DFT results

## C<sub>3</sub>H<sub>9</sub>ClSi in P2<sub>1</sub>/m
PET-MAD-S 1.6+D3(BJ) (machine-learned potential) results
mean atomic volume: 10.7 A^3/atom
experimental value: volume 11.72 Å³/atom (157 K, diffraction)

## ordered Al<sub>0.25</sub>Ga<sub>0.75</sub>N in Amm2, same cell size and shape as AlIn<sub>3</sub>N<sub>4</sub>
DFT-HSE06 results
computed direct gap E<sub>g</sub>,dir: 1.898 eV
orientationally averaged effective hole mass (harmonic average): 0.622 m_0
experimental value: Al0.25Ga0.75N (alloy, P63mc): band gap 3.95 eV (film, 106 nm, 300 K, spectroscopic ellipsometry)

## Co<sub>7</sub>Pd in P-6m2
DFT-PBEsol results
magnetic moment per atom: 1.46 μ_B/atom

## AuAgC<sub>4</sub>P<sub>4</sub> in P2/c
DD-r2SCANH results
computed bandgap: 1.92 eV